DFT results

| Formula | Symmetry | Functional | Result | experimental value |
|---|---|---|---|---|
| monoclinic AlVBO5 | P21/c | r²SCAN+U | average volume per atom 8.8 Å³/atom | - |
| cubic VSi | P213 | DFT-r2SCAN | shear modulus G 85 GPa; Young's modulus 221 GPa | - |
| CuSe | R-3m | r²SCAN+rVV10 | average volume per atom 20.0 Å³/atom | CuSe (P63/mmc): volume = 19.31 Å³/atom (diffraction) |
| trigonal Cr2In2C | P-3m1 | DFT-r2SCAN | heat of formation 0.08 eV atom⁻¹ | - |
| monoclinic MgMn2Rh2P4 | P21/m | r²SCAN+rVV10 | crystallographic density Dx 6.02 g cm⁻³; cohesion energy 4.46 eV atom⁻¹; total density of states (TDOS) at EF 0.328 per eV per atom | - |
| hexagonal Ni2TiSiO6 | P6322 | r²SCAN+U | average volume per atom 9.9 Å³/atom | - |
| tetragonal calcium fluoride (CaF2) | P42/mnm | DFT-r2SCAN | calculated energy gap 7.60 eV | CaF2 (Fm-3m): band gap = 12.0 eV (298 K) |
| hexagonal Ta2CN | P63/mmc | DFT-r2SCAN | crystallographic density Dx 14.51 g cm⁻³; energy relative to competing phases 116 meV per atom; cohesion energy 7.99 eV atom⁻¹; total density of states (TDOS) at EF 0.25 per eV per atom | - |